Calculated properties

Crystal	Symmetry	Case	experiment	Theory	Remark	Result
hcp Pd	-	-	Pd (fcc, Fm-3m): bulk modulus = 189 GPa (293 K, adiabatic)	PBEsol	-	bulk modulus 202 GPa
NaLaZr2O6	Fm-3m	-	-	PBE0@PBE	-	theoretical band gap 5.37 eV
Al2PSb	#160	(0001) in-plane biaxial strain of -0.8%	-	PBE	-	energy relative to the unstrained cell 1.390 meV/atom; mean in-plane stress, positive in tension -1.112 GPa
Ti3Mo3Si5	Cm	-	-	PBE	-	formation energy -0.33 eV/atom
C40 TaSi2	-	+3% [1-100] uniaxial strain	-	PET-OMAD-S (machine-learned potential)	-	energy relative to the unstrained cell 11.36 meV/atom; uniaxial stress, positive in tension 8.187 GPa
Ge3N4	#159	-	-	PBEsol	-	theoretical band gap 2.22 eV
YTaAg3Ga3	#115	-	-	MS2	doubtful: it includes the strain energy of another functional's geometry	formation energy -0.14 eV/atom
Rb2Sn2O5	P4/mmm	+2.4% uniaxial strain along [100], other dimensions held	-	PBE	-	energy relative to the unstrained cell 4.237 meV/atom; uniaxial stress, positive in tension 3.457 GPa
zinc-blende TaC	-	-	TaC (Fm-3m): volume = 11.04 Å³/atom (diffraction)	PBE+rVV10L	-	volume 14.0 Å³/atom
Sr2HfTiO6	I4/m	-	-	SevenNet-0 (machine-learned potential)	-	lowest optical phonon at the zone centre (negative if imaginary) -52.20 cm⁻¹
InAlSb2	#156	-	-	PBEsol	-	volume 31.8 Å³/atom
rock-salt SiC	-	-	-	LDA	-	density of states within about 0.2 eV of the Fermi level 0.137 states/eV per atom
FeMo2	#164	67% unlike-species pairs, P-3m1 ordering	-	PBEsol	-	net magnetic moment 0.65 μB/atom
H12CuSnN2O6	#2	+3% biaxial strain parallel to (100), zero out-of-plane strain	-	MS2	-	largest spin moment on one atom 0.686 μB
B33 ZrNi	-	-	-	r2SCAN	-	density of states within about 0.2 eV of the Fermi level 0.589 states/eV per atom; mean Fermi velocity 3.557 10⁵ m/s
Ag4CuNiSn2	#6	-	-	MACE-MPA-0 (machine-learned potential)	-	volume 17.5 Å³/atom
InAlS3	#155	-	-	PBE+D3	-	hole mass (harmonic mean over directions) 0.677 m_e
In2GaP3	#9	-	-	LDA	-	hole mass (harmonic mean over directions) 0.154 m_e; energy relative to the Imm2 order -3.155 meV/atom
Th2BiN2	I4/mmm	at 2 GPa	Th2BiN2 (I4/mmm) at ambient pressure: volume = 22.62 Å³/atom (diffraction)	PBEsol	-	volume 22.0 Å³/atom
AgAlCl4	#112	-	-	PBE	-	theoretical band gap 3.68 eV
tetragonal WO3	#129	(100) in-plane biaxial strain of -0.5%	-	PBE+SOC	doubtful: it includes the strain energy of another functional's geometry	energy relative to the unstrained cell 2.756 meV/atom
YP	#225	-	formation enthalpy = -73.7 kcal/mol (NaCl type)	AM05	-	formation energy -1.69 eV/atom
wurtzite ZnO	P63mc	+3% uniaxial strain along [0001], other dimensions held	-	rigid-ion Morse (force field)	-	energy relative to the unstrained cell 5.908 meV/atom; uniaxial stress, positive in tension 5.458 GPa
B2 NiAl	-	-	volume = 11.96 Å³/atom (diffraction)	PBE	-	volume 12.1 Å³/atom
Cd2HgZn3Se6	P3m1	-	-	Stillinger-Weber (force field)	-	bulk modulus 60 GPa
corundum-type In2O3	#167	(0001) in-plane biaxial strain of -1%	-	PBE	-	strain normal to the (0001) plane 1.025 %
CrFeTeO6	P42nm	-	-	PBE+U	-	net magnetic moment 0.22 μB/atom
PbOS	#129	at the lattice parameters of MoOS	-	LDA	-	density of states within about 0.2 eV of the Fermi level 0.536 states/eV per atom
Ga2ScAlO6	R-3	-	-	HSE03	-	theoretical smallest direct gap 5.329 eV
Pt2Cu	#140	-	-	PBEsol	-	density of states within about 0.2 eV of the Fermi level 1.073 states/eV per atom
TaNb2CN2	Immm	-1.5% biaxial strain in the (001) plane	-	MACE-MPA-0 (machine-learned potential)	-	volume 11.0 Å³/atom
GaAlPSb	#160	-	-	HSE06@PBE	-	theoretical smallest direct gap 0.886 eV